Calculated properties

* tetragonal LaYCu2O2Te2 (space group P4mm): WC calculated bandgap 1.22 eV
* trigonal HfSeTe (space group P3m1): v2-sregTM D(E) averaged from about 0.2 eV below to about 0.2 eV above EF 0.124 states/eV per atom
* CsRb2KH4 (space group Cmmm): LDA speed of sound (longitudinal, polycrystalline) 3.032 km/s, transverse sound velocity vt of the polycrystalline aggregate 1.612 km/s, θD^el 187.6 K
* orthorhombic CsHO (space group Cmc2_1): r2SCAN low-frequency dielectric constant 11.7
* tetragonal magnesium copper indium selenide Mg2CuInSe4 (space group I-42m), at the lattice parameters of Mg2CuGaSe4: GW (G₀W₀@HSE06) calculated Eg^dir 2.179 eV
* hexagonal TaZrCGe (space group P-6m2): HSE06 lowest zone-centre optic mode frequency (negative when imaginary) 82.29 1/cm
* trigonal WSn2S2Se4 (space group P3m1): MS-B86bl D(E) averaged from about 0.2 eV below to about 0.2 eV above EF 0.227 states/eV per atom
* tetragonal Nb3HfCN3 (space group P4mm): HISS D(E) averaged from about 0.2 eV below to about 0.2 eV above EF 0.340 states/eV per atom
* cubic platinum aluminum germanide PtAlGe (space group F-43m): r2SCAN+SOC average volume per atom 17.3 Å3/atom
* tetragonal Fr2NaScBr2Cl4 (space group I4/mmm), at the lattice parameters of Fr2AgScBr2Cl4: PBEsol (remark: without LO-TO splitting) highest optical phonon frequency at Γ 295 1/cm
* CdHg3SSeTe2 (space group Cm): PET-OMAD-S (machine-learned potential) average volume per atom 30.6 Å3/atom
* Y2ScInN4 (space group P4/mmm): PBEsol (remark: without LO-TO splitting) highest optical phonon frequency at Γ 491 1/cm
* orthorhombic titanium indium boride Ti2InB2 (space group Cmmm): HSE06 D(E) averaged from about 0.2 eV below to about 0.2 eV above EF 0.299 states/eV per atom
* tetragonal In-Bi compound InBi (space group P4/nmm): HSEsol average volume per atom 29.4 Å3/atom [lab value: volume = 29.88 Å³/atom (diffraction)]
* V3Cr4W5 (space group Imm2): r2SCAN volumetric mass density 12.85 g/cm^3, mean nearest-neighbour distance 2.585 angstrom, a-axis lattice constant 4.276 angstrom, b lattice parameter 12.80 angstrom, lattice constant c 6.044 angstrom, mean interatomic distance between tungsten and its 8 nearest neighbouring atoms 2.623 angstrom
* CsMgAgS2 (space group Cmme), -3% biaxial strain in the (010) plane: HISS+SOC calculated bandgap 3.51 eV